Calculated properties

Compound	Symmetry	Functional	Remark	Result	observed
L10 iron platinum	-	PBE+D3	-	spin contribution to the Fe magnetic moment 2.94 μ_B; spin contribution to the Pt magnetic moment 0.00 μ_B	ordered moment = 2.8 μB (for Fe, by neutron diffraction, on a bulk sample)
europium(II) fluoride	Fm-3m, no. 225	PBE+D3	the same as without the splitting, since it is a metal in PBE+D3	highest zone-centre mode frequency (LO/TO splitting included) 276 1/cm	zone-centre LO phonon = 347 cm⁻¹ (fluorite, 298 K)
periclase (magnesium oxide)	-	vdW-DF2	-	formation energy per atom -3.1 eV/atom	formation enthalpy = -601.6 kJ/mol
zinc-blende ZnSe	-	r2SCAN+D4	-	K0 67 GPa	bulk modulus = 62.4 GPa (zincblende)